{"compound": "NaVSi2O6", "space_group": "C2/c, No. 15", "method": "DFT (r2SCAN)", "largest spin moment on one atom [μB]": 1.840}
{"compound": "Ba2MnMoO6", "space_group": "Fm-3m, No. 225", "method": "PW91", "largest spin moment on one atom [μB]": 3.405, "experiment": "ordered moment = 4.04 μB (cubic rock-salt-ordered double perovskite, powder, for Mn, neutron diffraction)"}
{"compound": "ZrMoS4", "space_group": "P2/m", "method": "hybrid DFT (HSE06)", "largest spin moment on one atom [μB]": 1.145}
{"compound": "VNiSi", "space_group": "F-43m", "method": "HSEsol", "largest spin moment on one atom [μB]": 1.056}
{"compound": "Ca2VOF6", "space_group": "Cc, No. 9", "method": "DFT (r2SCAN)", "largest spin moment on one atom [μB]": 1.040}
{"compound": "EuCr4Tl8", "space_group": "I4/mmm, No. 139", "method": "PBE+U", "largest spin moment on one atom [μB]": 6.760}
{"compound": "Be7EuAu3", "space_group": "R-3c, No. 167", "method": "PBE+U", "largest spin moment on one atom [μB]": 6.700}
{"compound": "VCrCl6", "system": "2D slab, uniaxial strain ε_yy = -1%, y in-plane and ⊥ shortest lattice vector", "method": "hybrid DFT (HSE06)", "largest spin moment on one atom [μB]": 2.949}
{"compound": "NaVO2", "space_group": "C2/m", "method": "DFT (PBE)", "remark": "doubtful: differences from other cells or methods may come from unequal k-meshes, smearings or other settings", "largest spin moment on one atom [μB]": 1.507, "experiment": "ordered moment = 0.98 μB (powder, for V)"}
{"compound": "Hf3VO8", "space_group": "Cmmm, No. 65", "method": "DFT (PBE)", "largest spin moment on one atom [μB]": 1.229}
{"compound": "Co3Zn2O8", "space_group": "P6_3mc, No. 186", "system": "biaxially strained by +0.5% in the (0001) plane", "method": "DFT (PBEsol)", "largest spin moment on one atom [μB]": 0.608, "energy relative to the unstrained cell [meV/atom]": 0.355, "mean in-plane stress, positive in tension [GPa]": 1.718}
{"compound": "MnCdCl4", "system": "2D slab", "method": "hybrid DFT (HSE06)", "largest spin moment on one atom [μB]": 4.556}
{"compound": "Rb4NiSi2O7", "space_group": "P-1, No. 2", "method": "DFT (r2SCAN)", "largest spin moment on one atom [μB]": 1.610}
{"compound": "TaVSe5", "space_group": "I4mm, No. 107", "method": "DFT (PBEsol)", "remark": "doubtful", "largest spin moment on one atom [μB]": 0.126}
{"compound": "SrMnO3 (strontium manganite)", "space_group": "I4/mcm, No. 140", "system": "at the lattice parameters of CaMnO3", "method": "DFT (PBEsol)", "largest spin moment on one atom [μB]": 2.387, "experiment": "unstrained SrMnO3 (Pm-3m): ordered moment = 2.6 μB (for Mn, 77 K, neutron diffraction)"}
{"compound": "CuZn2I6", "system": "2D slab", "method": "DFT (r2SCAN)", "remark": "doubtful", "largest spin moment on one atom [μB]": 0.360}
{"compound": "pyrochlore Y2Mn2O7", "system": "ferromagnetic (001) planes stacked antiferromagnetically", "method": "DFT (PBEsol)", "largest spin moment on one atom [μB]": 2.699, "energy relative to the ferromagnetic start [meV per Mn atom]": -3.74}
{"compound": "MnTi2SnO6", "space_group": "R3, No. 146", "method": "DFT (PBEsol)", "largest spin moment on one atom [μB]": 4.282, "hole mass (harmonic mean over directions) [m_e]": 1.710}
{"compound": "Mn2Bi3Sb3O14", "space_group": "R-3m, No. 166", "method": "DFT (r2SCAN)", "largest spin moment on one atom [μB]": 4.550}
{"compound": "TiVO4", "space_group": "P2_1/m, No. 11", "method": "PBE+U", "largest spin moment on one atom [μB]": 1.005}
{"compound": "LiCrPBr", "space_group": "P3m1, No. 156", "system": "biaxially strained by +1.5% in the (0001) plane", "method": "DFT (PBE)", "largest spin moment on one atom [μB]": 2.780}
{"compound": "NiBrI", "system": "sheet", "method": "LAK", "largest spin moment on one atom [μB]": 1.454}
{"compound": "CdFeF4", "space_group": "I4/mcm", "method": "PBE+U", "largest spin moment on one atom [μB]": 3.790}
{"compound": "Ti8Mn2NiCu", "space_group": "P4/mmm, No. 123", "method": "DFT (PBE)", "largest spin moment on one atom [μB]": 0.010}